DFT results

GaIn$_2$P$_2$Sb (No. 8) was studied in SevenNet-l3i5 (machine-learned potential) (remark: without LO-TO splitting), where its top zone-centre optical mode equals 327 cm^-1.
The (110) surface of Ti5In4Ga (P4/mmm) (4.1 Å film) was studied in r²SCAN+D3(BJ)-ATM, where its work function equals 4.24 eV.
Within vdW-DF-cx, rhenium on the manganese site (Re$_{\mathrm{Mn}}$) in MnCuIn$_2$S$_4$ (No. 121) (1 out of 4) (remark: doubtful: it includes the strain energy of another functional's geometry) is found to have an energy of substitution of 2.84 eV.
Ti5CN4 (I4/mmm) was studied in rMS-RPBEl, where its average DOS within approximately ±0.2 eV of the Fermi level equals 0.373 states/eV per atom.
Within DFT-LDA, a (010) slab of Ti$_2$N$_2$O (No. 36) (9.0 Å thick film) is found to have a CBM depth below vacuum of 3.08 eV.
A (11$\bar{2}$0) slab of Al$_2$Ga$_2$YLa (No. 164) (6.4 Å thick film) was studied in DFT (PBEsol), where its average DOS within approximately ±0.2 eV of the Fermi level equals 0.797 states/eV per atom.
CoAgK$_2$H$_6$ (No. 164) was studied in HSE06 hybrid DFT, where its V/N equals 14.2 A^3/atom.
CaGe$_2$P$_2$ (No. 12) was studied in r²SCAN+rVV10, where its average DOS within approximately ±0.4 eV of the Fermi level equals 0.098 states/eV per atom.
Within DFT-LDA, the (10-10) surface of Y2Ni3Cu (P63/mmc) (13.2 Å film) is found to have a calculated bandgap energy of 0.00 eV.
Within PET-OMat-S+D3(BJ) (machine-learned potential), AlKSe$_2$ (No. 15) is found to have a V/N of 28.7 A^3/atom.
Within DFT (PBEsol), La$_2$CaP (No. 166) is found to have an average DOS within approximately ±0.2 eV of the Fermi level of 1.317 states/eV per atom, a ⟨v$_F$⟩ of 1.970 10⁵ m/s, a VRH shear modulus G of 12.06 GPa, an isotropic Young's modulus in the Voigt–Reuss–Hill (VRH) scheme of 31.24 GPa, a C$_{11}$ of 49.45 GPa and a C$_{12}$ of 14.94 GPa.
A neutral hydrogen vacancy (V$_{\mathrm{H}}$) in H$_3$SBr (No. 160) (pure-element reservoirs, 35-atom supercell) was studied in HSE06+D3(BJ) (remark: doubtful: it includes the strain energy of another functional's geometry), where its formation energy E$_f$ equals 1.38 eV.
Within PET-MAD-S 1.6 (machine-learned potential), SnGe3C2 (P3m1) is found to have a V/N of 16.8 A^3/atom.
Within r2SCAN meta-GGA, tellurium on the silver site (Te$_{\mathrm{Ag}}$) in chalcopyrite GaAgS$_2$ (25% Te-doped) is found to have a cell parameter a of 5.979 angstrom, a cell parameter along the c axis of 9.953 angstrom, an average distance from the dopant site to its 4 nearest neighbors of 2.867 angstrom and a per-atom volume change ΔV/V$_0$ of 3.238 %.
A (110) slab of Nb$_2$TiCN$_2$ (No. 139) (4.3 Å thick film) was studied in r2SCAN meta-GGA (remark: doubtful), where its average DOS within approximately ±0.2 eV of the Fermi level equals 0.510 states/eV per atom.
Au$_3$AgTa$_6$ (No. 38) was studied in DFT (PBEsol) (remark: doubtful: it relaxed to a cell whose proportions differ from the given one's by over 8%), where its V/N equals 17.2 A^3/atom.
Within r2SCAN meta-GGA, Pb$_2$Cd$_2$Rb$_3$Cs (No. 6) is found to have a V/N of 44.3 A^3/atom.
GeSi$_2$ (No. 141) was studied in r2SCAN meta-GGA, where its cell parameter a equals 3.898 angstrom and its cell parameter along the c axis equals 16.51 angstrom.
Within DFT-LDA, the neutral zinc self-interstitial (Zn$_{\mathrm{i}}$) in ZnNiYSi$_2$ (No. 119) (pure-element reservoirs, 25-atom supercell) (remark: doubtful: it includes the strain energy of another functional's geometry) is found to have a formation energy E$_f$ of 2.63 eV.
Ca3MoO6 (R-3) was studied in PET-MAD-S 1.6 (machine-learned potential), where its V/N equals 13.8 A^3/atom.
Within r²SCAN+D3(BJ), a neutral bromine vacancy (V$_{\mathrm{Br}}$) in YHBrI (No. 187) (32-site supercell) is found to have a calculated largest E$_g$ near the Fermi energy of 1.707 eV and a calculated energy separation between the highest filled and lowest empty states of 0.781 eV.
Within MS1, neutral antisite tellurium on the lead sublattice (Te$_{\mathrm{Pb}}$) in CdPbSeTe (No. 160) (pure-element reservoirs, 28-atom supercell) (remark: doubtful: it includes the strain energy of another functional's geometry) is found to have a formation energy E$_f$ of 2.56 eV.
Within WC, a substitutional bromine impurity (Br$_{\mathrm{C}}$) in diamond (C) (1 out of 54) is found to have a calculated largest E$_g$ near the Fermi energy of 1.984 eV and a calculated energy separation between the highest filled and lowest empty states of 0.000 eV. As measured, undoped C (diamond, Fd-3m) has a band gap of 5.5 eV.
A (11$\bar{2}$0) slab of VTaHfC$_2$ (No. 160) (9.3 Å thick film) was studied in vdW-DF3-opt1, where its average DOS within approximately ±0.2 eV of the Fermi level equals 0.531 states/eV per atom.
A (110) slab of PtMo$_2$Ti$_3$ (No. 123) (4.4 Å thick film) was studied in BEEF-vdW, where its average DOS within approximately ±0.2 eV of the Fermi level equals 1.542 states/eV per atom.
AgCuBa$_2$F$_{12}$ (No. 12) was studied in DFT-LDA (remark: doubtful: it includes the strain energy of another functional's geometry), where its formation enthalpy equals -2.40 eV per atom.
Within DFT-LDA, AlCuAgTi (No. 99) (remark: doubtful: it includes the strain energy of another functional's geometry) is found to have a formation enthalpy of -0.16 eV per atom.
Within vdW-DF3-opt2, magnesium on the zinc site (Mg$_{\mathrm{Zn}}$) in ZnAuZr$_2$ (No. 139) (1 out of 8) is found to have an average DOS within approximately ±0.4 eV of the Fermi level of 0.978 states/eV per atom.
A (001) slab of Ga$_2$PdBa$_2$ (No. 12) (10.6 Å thick film) was studied in r2SCAN meta-GGA, where its average DOS within approximately ±0.2 eV of the Fermi level equals 0.754 states/eV per atom.
Neutral antisite manganese on the palladium sublattice (Mn$_{\mathrm{Pd}}$) in MnPdSrGe$_2$ (No. 119) (25-site supercell) was studied in MS2, where its average DOS within approximately ±0.4 eV of the Fermi level equals 0.451 states/eV per atom and its maximum local spin moment equals 3.754 μB.
Within HSE06 hybrid DFT, Cu$_3$Ni$_2$Pt (No. 8) is found to have an average DOS within approximately ±0.4 eV of the Fermi level of 0.502 states/eV per atom.
A (11$\bar{2}$0) slab of CuGeAsSe (No. 160) (7.9 Å thick film) was studied in HSE06 hybrid DFT, where its CBM depth below vacuum equals 4.61 eV.